DFT (PBEsol) gives NaLaZr2O6 (space group Imm2) (-1% uniaxial strain along [010]) a strain energy of 1.115 meV atom⁻¹ and a σ$_{uniaxial}$ (tensile > 0) of -2.460 GPa.

MACE-MPA-0 (machine-learned potential) gives ZrRuN$_{2}$ (space group P4/mmm) (lattice parameters set to ZrCrN$_{2}$ values) an elastic modulus C$_{44}$ of 47.39 GPa, a Hill-averaged Poisson ratio of 0.397, a polycrystalline longitudinal sound velocity of 7.342 km/s, an isotropic aggregate V$_{S}$ of 3.035 km/s and a Debye temperature (elastic) of 463.6 K.

When unstrained CaF2 (fluorite, Fm-3m) is measured, the band gap is 12.0 eV. GW (G0W0@LDA) predicts that CaF$_{2}$ (space group Fm$\bar{3}$m) (biaxially strained by -1% in the (001) plane) has a calculated bandgap energy of 11.08 eV.

Experiment gives WO2 (P21/c) a volume of 11.09 Å³/atom (diffraction). DFT (PBE) predicts that WO$_{2}$ (space group Pa$\bar{3}$) has a V/N of 10.4 A^3/atom.